Calculated properties

With r2SCAN meta-GGA, we obtain for AgBS2 (I-42d) a formation enthalpy of -0.3 eV atom⁻¹. Calculations on Ti4AuAsC2 (P-6m2) with DFT (PBEsol) yield a D(E) averaged from about 0.2 eV below to about 0.2 eV above E<sub>F</sub> of 0.692 states/eV per atom, a G<sub>Hill</sub> of 48.48 GPa, a Young's modulus E in the Hill approximation of 133.3 GPa, an elastic constant C<sub>11</sub> of 222.2 GPa, an elastic constant C<sub>12</sub> of 172.8 GPa and an elastic constant C<sub>13</sub> of 126.4 GPa. With r2SCANh, we obtain for zinc-blende lutetium nitride a calculated direct gap E<sub>g</sub>,dir of 3.366 eV. Experiment gives LuN (Fm-3m) a smallest direct gap of 1.55 eV (optical absorption edge). With mTASK, we obtain for cinnabar (HgS) (P3221) a calculated direct gap E<sub>g</sub>,dir of 2.537 eV. Measurements on it find a band gap of 2.0 eV (α (cinnabar, hexagonal)). With PET-OMAD-S (machine-learned potential), we obtain for monoclinic Au<sub>2</sub>AgZn (Pm, monoclinic) an atomic volume of 16 Å³ per atom. Calculations on B2AsP (P3m1) (3 + 3 superlattice) with DD-RSH-CAM yield a calculated bandgap energy of 1.5 eV. With DD-RSH-CAM, we obtain for CaSnF6 (P312) a calculated bandgap energy of 12.8 eV. Calculations on cubic indium nitride (F-43m, cubic) (-1.2% equibiaxial strain in (001)) with DFT (PBEsol) (remark: without LO-TO splitting) yield a highest phonon wavenumber at q = 0 (without LO–TO splitting) of 466 1/cm. In the lab, InN (F-43m) shows a highest zone-centre phonon of 457 cm⁻¹ (film, Raman scattering). With optB86b-vdW, we obtain for rhombohedral Ga<sub>3</sub>B<sub>2</sub>As<sub>5</sub> (R3m, rhombohedral) an atomic volume of 19 Å³ per atom. With HSE06 hybrid DFT, we obtain for tetragonal cupric oxide (P4<sub>2</sub>/mmc, tetragonal) (-2.4% uniaxial deformation along [100]) a D(E) averaged from about 0.2 eV below to about 0.2 eV above E<sub>F</sub> of 0.368 states/eV per atom, a mean Fermi velocity ⟨v<sub>F</sub>⟩ of 4.029 10⁵ m/s, an E(ε) − E(0) of 2.415 meV atom⁻¹ and a uniaxial stress σ (positive in tension) of -3.071 GPa. Calculations on rhombohedral Ba<sub>3</sub>Lu<sub>4</sub>O<sub>9</sub> (R3, rhombohedral) with r2SCAN meta-GGA yield a lowest q = 0 optical phonon frequency ν<sub>opt</sub> (minus sign if imaginary) of 33.93 1/cm, an average high-frequency dielectric constant of 4.011, a long-wavelength index of refraction (isotropic average) of 2.003 and a birefringence (n<sub>e</sub> − n<sub>o</sub>) of 0.035. With optPBE-vdW, we obtain for Sc2Ir (I4/mmm) an atomic volume of 20 Å³ per atom. With DFT (PBEsol), we obtain for body-centered cubic molybdenum (-3% uniaxial deformation along [001]) a product of resistivity and electron mean free path in the ab plane of 5.769 10⁻¹⁶ Ω m², a ρ<sub>0</sub> × λ (∥ c) of 5.566 10⁻¹⁶ Ω m², an E(ε) − E(0) of 19.58 meV atom⁻¹ and a uniaxial stress σ (positive in tension) of -13.15 GPa. With rVV10, we obtain for trigonal Zr<sub>3</sub>PtSe<sub>8</sub> (P-3m1, trigonal) (pressurized to 1.5 GPa) a D(E) averaged from about 0.4 eV below to about 0.4 eV above E<sub>F</sub> of 0.203 states/eV per atom. Calculations on hexagonal RbKNaAs (P6<sub>3</sub>mc, hexagonal) with DFT (PBEsol) yield a lowest q = 0 optical phonon frequency ν<sub>opt</sub> (minus sign if imaginary) of 45.39 1/cm. With PET-OMat-S (machine-learned potential), we obtain for cubic LaPdSb (F-43m, cubic) an atomic volume of 27 Å³ per atom. Calculations on tetragonal Ag<sub>2</sub>ZnSn (I-4m2, tetragonal) with r2SCAN+D3(BJ) (remark: doubtful: it includes the strain energy of another functional's geometry) yield a formation enthalpy of 0.1 eV atom⁻¹. Calculations on tetragonal BaGaInS<sub>4</sub> (P4/nbm, tetragonal) with r2SCAN meta-GGA yield a conduction-band effective mass of 0.43 m_0. With r2SCAN meta-GGA, we obtain for cubic HfIrSb (F-43m, cubic) (fixed TiIrSb cell) a lowest q = 0 optical phonon frequency ν<sub>opt</sub> (minus sign if imaginary) of 187.2 1/cm. Calculations on trigonal BaMg<sub>2</sub>N<sub>2</sub> (P-3m1, trigonal) (pressurized to 12 GPa) with r2SCAN0 yield a calculated bandgap energy of 2.7 eV. With DFT-LDA, we obtain for tetragonal AgAl (I4<sub>1</sub>/amd, tetragonal) a calculated bandgap energy of 0.0 eV. With HSE06 hybrid DFT, we obtain for trigonal Zn<sub>2</sub>Cd<sub>4</sub>SeTe<sub>5</sub> (P3m1, trigonal) an atomic volume of 32 Å³ per atom. With DFT (PBEsol), we obtain for trigonal ordered Al<sub>0.5</sub>Ga<sub>0.5</sub>Sb (P3m1, trigonal) (m/n superlattice, m = 3, n = 3) a κ<sub>l</sub>,avg (300 K) of 26.17 W/m-K, an in-plane (⊥ c) lattice thermal conductivity at 300 K of 28.80 W/m-K, a lattice thermal conductivity κ<sub>L</sub> along c at 300 K of 20.90 W/m-K and a mean κ<sub>lat</sub> of the monoisotopic crystal at T = 300 K of 26.61 W/m-K. With MACE-MPA-0 (machine-learned potential), we obtain for hexagonal strontium aluminate (P6<sub>3</sub>22, hexagonal) a formation enthalpy of -3.2 eV atom⁻¹. In the lab, SrAl2O4 (SOL-A) shows a formation enthalpy of -559.4 kcal/mol (298 K).